First-principles data

| Compound | Space group | Method | Result | measured |
|---|---|---|---|---|
| Bi₂MgTe₄ | R3̄m, rhombohedral | HSE06 | calculated energy gap 1.36 eV | - |
| natrolite (Na₂Al₂Si₃O₁₀·2H₂O) | - | r²SCAN | mean atomic volume 12.2 Å³/atom | volume 12.29 Å³/atom (293 K, diffraction) |